Calculations on the Cu_Mg defect in Mg2InCr3S8 [R-3m] (1 of 4 replaced) with PBEsol (remark: not the ground state) yield a total spin magnetic moment of the cell of 17 Bohr magnetons and a largest atomic spin magnetic moment of 2.715 Bohr magnetons. Calculations on the neutral Si_Sn defect in SnGe5Si2 [Pm] (32 atoms per supercell, pure elements as reference) with HSE06 (remark: doubtful: it includes the strain energy of another functional's geometry) yield a formation energy E_f of -0.37 eV. With LDA, we obtain for Au substituting for Pt in fluorite-type PtSn2 [Fm-3m] (1 in 8) an energy of substitution of 1.12 eV. Calculations on the B_C defect (next to 1 Al and 3 W) in WAlC2 [P3m1] (1 of 18 replaced) with r²SCAN yield a mean density of states in a window of roughly ±0.4 eV centred on EF of 0.335 states/eV per atom. Calculations on the neutral Pt_Y defect (site 2 of 2) in Y3TaPt12 [P4/mmm] (32 atoms per supercell, pure elements as reference) with optB88-vdW (remark: doubtful: it includes the strain energy of another functional's geometry) yield a formation energy E_f of 4.51 eV. Calculations on Cd5ZnSTe5 [P3m1] with optB88-vdW yield a computed maximum gap around the Fermi energy of 0.312 eV and a computed E_gap (HOMO-LUMO) of 0.312 eV. Calculations on the Sn_Co defect in cubic Laves phase NbCo2 (1 of 16 replaced) with r2SCAN+rVV10 yield an energy of substitution of 0.27 eV. With SevenNet-0 (machine-learned potential), we obtain for IrCo [P-6m2] an enthalpy of formation of 0.07 eV atom⁻¹. With GAM, we obtain for a (100) film of Sc2Ni6Si (~8 Å thick, indexed on the ordered crystal's axes, outermost Ni replaced by Pt) a mean density of states in a window of roughly ±0.2 eV centred on EF of 0.563 states/eV per atom. With r²SCAN, we obtain for the neutral Ga_N defect in Sc4InGaN2 [P-6m2] (periodic cell with 32 atoms) a mean density of states in a window of roughly ±0.4 eV centred on EF of 0.510 states/eV per atom. Calculations on MgPd6Zn5 [Cmmm] with PBEsol yield an enthalpy of formation of -0.60 eV atom⁻¹. With r2SCAN+D3(BJ)-ATM, we obtain for calcium metastannate [Cmcm] a cell volume per atom of 12.1 Å3/atom. In experiments on CaSnO3 (Pm-3m), the volume is 10.97 Å³/atom (diffraction).